First-principles data

Task: estimate the Boltzmann equation in r2SCAN+rVV10 result for NaSb3O4Br2 (Amm2).
Answer: coherence fraction κ_C/(κ_P + κ_C) at 300 K from r2SCAN BTE calculations 11.39 %, lattice thermal conductivity anisotropy ratio κ_max/κ_min at 300 K (BTE, r2SCAN) 2.73, lowest principal lattice thermal conductivity at 300 K from the phonon Boltzmann equation with r2SCAN force constants 1.32 W/(m·K), ⟨Γ/ω⟩ (phonon BTE, r2SCAN, 300 K) 4.51 % and r2SCAN BTE lattice thermal conductivity at 300 K, averaged over x, y and z 2.79 W/(m·K)

Q: What does r²SCAN give for Al2Ge2O7 (C2/c)?
A: The mean sound velocity (Debye average) is 4.47 km s⁻¹, the fastest elastic wave speed in any crystal direction is 8.11 km s⁻¹, the slowest speed of sound in any crystal direction is 3.58 km s⁻¹, the acoustic impedance Z (polycrystal) is 29.4 MRayl and the Cahill–Watson–Pohl κ_L,min at T = 300 K is 1.32 W/(m·K).

Task: estimate the r²SCAN result for ZnSiP2(112) (P-4m2).
Answer: ionization potential 5.53 eV

Task: estimate the r²SCAN result for Sc2ZnS (Cmcm).
Answer: total magnetic moment per atom 0.00 μB/atom

Q: What does a fit to the RPA's screening (on r2SCAN's bands) give for wurtz-kesterite Li2ZnSnS4?
A: The range-separation parameter of the model dielectric function is 1.21 Å⁻¹.

Task: estimate the G0W0 from r2SCAN (with r2SCAN's spin-orbit coupling added) result for HgGa2Se3 (P2_1/m).
Answer: calculated direct QP gap (G₀W₀+SOC) 2.53 eV and smallest vertical gap minus band gap by single-shot GW including spin-orbit effects 0.00 eV

Task: estimate the MPB, on r2SCAN with the gap of HSE06 result for ordered Mg0.75Cd0.25O (Pm-3m).
Answer: shortest anomalous-dispersion wavelength λ_min of a waveguide 657 nm

Q: What does r²SCAN give for Pd5AuSn3 (P6_3/mcm)?
A: The shear modulus of elasticity is 36 GPa and the modulus of elasticity in tension is 99 GPa.

Q: What does r2SCAN+DMFT at 600 K with a fixed double counting give for Sc2NiPt (Fm-3m) (double counting: fixed, kelvin: 600)?
A: The percentage of magnetic-ion-derived states at the poorer edge of the DMFT gap E_g, reported as 0 if E_g is zero or set by a wide band is 0.00 %.

Q: What does r²SCAN give for RbAgPS3(001) (P-1)?
A: The surface energy σ is 0.17 J/m².

Q: What does phonons alone in r2SCAN, at 300 K give for TaGa3 (I4/mmm)?
A: The r2SCAN electron mean free path at 300 K is 22.3 nm.

Task: estimate the r2SCAN+rVV10 result for AgCdAlTe3 (C2221).
Answer: formation energy per atom -0.43 eV per atom

Task: estimate the r2SCAN+rVV10 result for Ac2SnTe (I4_1/amd).
Answer: Λ_50 at 300 K (phonon BTE, r2SCAN) 57.3 nm and proportion of heat-carrying phonon scattering due to four-phonon interactions in an r2SCAN BTE calculation at 300 K 12.5 %

Q: What does an independent-particle absorption spectrum (r2SCAN+rVV10, shifted to HSE06's gap) give for chalcopyrite MgSnAs2 (I-42d)?
A: The calculated blueshift of the optical absorption onset from the electronic band gap is 0.11 eV, the optical birefringence at 589 nm is 0.097 and the optical constant n at 589 nm is 3.75.

Q: What does r²SCAN give for HfTaNi6(10-10) (P-6m2) (no spin)?
A: The surface energy σ is 2.38 J/m².

Task: estimate the HSE06 with independent particles, at long wavelengths result for CsLiCrO4 (F-43m).
Answer: Δn(ω→0) (IPA on HSE06 bands) 0.000 and n(0) (HSE06, IPA) 1.76

Q: What does ensemble Monte Carlo (on r2SCAN's valleys corrected by HSE06) give for CuIn5S8 (F-43m)?
A: The electron drift velocity reduction from E_peak to 2E_peak is 29 %, the electron v_d,max is 1.90 10⁷ cm/s, the electric field to reach 90% of the maximum electron drift velocity is 33 kV/cm, the Monte Carlo electron mobility along the field is 820 cm²/Vs, the electron peak-velocity field is 46 kV/cm and the mean electron energy ⟨E⟩ (F = 100 kV/cm) is 0.755 eV.

Task: estimate the r²SCAN result for SmZrSn (I4/mmm).
Answer: width of the energy window where the principal components of Re ε differ in sign 0.00 eV, CIELAB chroma C*_ab 6, L* 74.4, a* value 0.00, b* value 6 and smallest eigenvalue of the plasma frequency tensor 2.27 eV

Task: estimate the r²SCAN result for Pb3CdNb2O9 (Cm).
Answer: D_calc 8.02 g/cm³, E_hull (compound itself excluded from the hull) 22 meV/atom and cohesive energy 5.25 eV per atom

Q: What does r2SCAN+DMFT at 600 K with a fixed double counting give for MnBe2 (P6_3/mmc)?
A: The change in resistivity ρ on lowering the assumed scattering rate from Γ to Γ/10 is 20 %, the thermoelectric power factor S²σ of the paramagnetic phase at 600 K from DMFT is 0.1 μW/(cm K²) and the electronic contribution to the thermal conductivity of the paramagnetic phase at 600 K (DMFT) is 12.0 W/(m·K).

Q: What does r²SCAN give for ordered Cu3Ta0.5Nb0.5Se4 (P-4m2) (temperature: 300)?
A: The r2SCAN-BTE phonon thermal conductivity at 300 K, maximised over all directions is 5.24 W/(m·K), the average lattice thermal conductivity κ_L at 300 K without isotope scattering (Boltzmann transport equation, r2SCAN) is 5.21 W/(m·K), the proportion of heat-carrying phonon scattering due to four-phonon interactions in an r2SCAN BTE calculation at 300 K is 8.6 %, the Λ_50 at 300 K (phonon BTE, r2SCAN) is 150.0 nm, the r2SCAN-BTE κ_l ∥ a at 300 K is 5.24 W/(m·K) and the component of the lattice thermal conductivity tensor along b at 300 K (DFT-r2SCAN, BTE) is 5.24 W/(m·K).

Task: estimate the r²SCAN result for Ti4CO(100) (I4_1md).
Answer: surface energy σ 2.43 J/m²

Task: estimate the r2SCAN+U result for BaNi2F6 (P-31m).
Answer: D_calc 4.48 g/cm³ and E_hull (compound itself excluded from the hull) 28 meV/atom

In the lab, TaC (Fm-3m) shows a volume of 11.04 Å³/atom (diffraction).
Task: estimate the r²SCAN result for cubic TaC.
Answer: volume per atom 11.1 Å³/atom

Q: What does DD-r2SCANH give for ScAlO3 perovskite (Pnma)?
A: The offset of the lowest direct gap above the band gap computed with DD-r²SCANH is 0.17 eV.

Q: What does r2SCAN+rVV10 give for ordered CdGeAs1.5P0.5 (C2)?
A: The r2SCAN-BTE phonon thermal conductivity at 300 K, maximised over all directions is 7.33 W/(m·K).

Task: estimate the r²SCAN result for Pr4InGe3 (Pmm2) (remark: 4f moments left out; the magnetic order is undecided).
Answer: total magnetic moment per atom 0.01 μB/atom

Q: What does an optimally tuned hybrid (PBE-based) give for Ga2AlN3 (Cmc2_1)?
A: The tuned percentage of short-range HF exchange is 26.8 % and the spatial spread of the Wannier orbital on which the hybrid functional is tuned is 1.39 Å².

Q: What does r²SCAN give for the (130) surface of Sr3Mg7Ga4 (Immm)?
A: The surface energy σ is 0.76 J/m².

Task: estimate the r²SCAN result for MgGeSi (Cmcm).
Answer: bulk modulus K 66 GPa

Task: estimate the r2SCAN+U result for CoAl3O6 (R3).
Answer: bulk modulus K 259 GPa

Task: estimate the the bands' velocities (r2SCAN, with PBEsol's spin-orbit correction) result for ScHf3 (Cmcm) (spin-orbit: if heavy).
Answer: unscreened plasma frequency (r2SCAN, spin-orbit corrected where applicable) 3.23 eV